r2SCAN+rVV10 gives AcHgN [C2/m] a magnetic moment per atom of 0.00 μB per atom.
r²SCAN predicts that Cs₂LiScI₆ [Fm-3m] has a magnetic moment per atom of 0.00 μB per atom.
r²SCAN predicts that CaRu3Si2 [P6/mmm] has a magnetic moment per atom of 0.00 μB per atom.
PBE gives TmScS₃ [Pnma] (remark: 4f moments left out) a magnetic moment per atom of 0.00 μB per atom.
r²SCAN gives LaGdCo₂O₆ [Pmn2₁] a magnetic moment per atom of 0.70 μB per atom.
r2SCAN+U gives NaLiCrO₃ [Cc] (remark: the magnetic order is undecided) a magnetic moment per atom of 0.33 μB per atom.
r²SCAN predicts that TiWFe₂B₂ [P-62m] has a magnetic moment per atom of 0.11 μB per atom.
r2SCANh gives K₃ZnPH₂ [Cm] a magnetic moment per atom of 0.00 μB per atom.
r2SCAN+U gives FeAl(PO₄)₂ [P1] a magnetic moment per atom of 0.00 μB per atom.
r2SCAN+rVV10 predicts that Sr₄FeO₅ [Cmcm] has a magnetic moment per atom of 0.00 μB per atom.
r²SCAN gives TaB₂C [Pmma] a magnetic moment per atom of 0.00 μB per atom.
r²SCAN predicts that Cu2FeTiS4 [P-4m2] has a magnetic moment per atom of 0.00 μB per atom.
r2SCAN+U gives FeS₂O₆F₂ [P-1] a magnetic moment per atom of 0.36 μB per atom.
r²SCAN predicts that MgSiAs₂ [Pna2₁] has a magnetic moment per atom of 0.00 μB per atom.
r2SCAN+U predicts that NaLiV₂O₄ [Cm] has a magnetic moment per atom of 0.00 μB per atom.
r²SCAN predicts that BeMoN₂ [P6₃/mmc] has a magnetic moment per atom of 0.00 μB per atom.
r2SCAN+rVV10 predicts that TiFeRu₄Ge₂ [I4₁/amd] has a magnetic moment per atom of 0.51 μB per atom.
r²SCAN predicts that Zr₈Co₉Sb₈ [F-43m] has a magnetic moment per atom of 0.12 μB per atom.
r²SCAN gives ScTi₂Se₄ [Cmmm] a magnetic moment per atom of 0.00 μB per atom.
r2SCAN+rVV10 predicts that CuSbF₆ [R-3] has a magnetic moment per atom of 0.00 μB per atom.
r²SCAN predicts that Ca₃Mg₅Si₄O₁₆ [Pm] has a magnetic moment per atom of 0.00 μB per atom.
r²SCAN predicts that BaNi₂(AsO₄)₂ [R-3] has a magnetic moment per atom of 0.00 μB per atom.
r²SCAN gives LuThPd [Pnma] a magnetic moment per atom of 0.00 μB per atom.
r2SCAN+U+rVV10 gives FePdOCl₃ [Cm] a magnetic moment per atom of 0.00 μB per atom.
r2SCAN+rVV10 gives CsYO₂ [P6₃/mmc] a magnetic moment per atom of 0.00 μB per atom.
r2SCANh gives Ra₂LaTaO₆ [I4/m] a magnetic moment per atom of 0.00 μB per atom.
PBE predicts that Ti2NSe [P63/mmc] has a magnetic moment per atom of 0.00 μB per atom.
r²SCAN predicts that alpha-quartz SiO2 [P3221] has a magnetic moment per atom of 0.00 μB per atom.
r2SCAN+U predicts that Li4AlCr3O8 [P2/m] has a magnetic moment per atom of 0.00 μB per atom.
r²SCAN predicts that Ba4Fe3TiO12 [P3m1] (remark: the magnetic order is undecided) has a magnetic moment per atom of 0.20 μB per atom.
r²SCAN predicts that Nb3Si [Cmcm] has a magnetic moment per atom of 0.00 μB per atom.
PBE gives Heusler Fe2MnAl [Fm-3m] a magnetic moment per atom of 0.00 μB per atom. In the lab, it shows a saturation moment per atom of 0.33 μB (spontaneous magnetisation).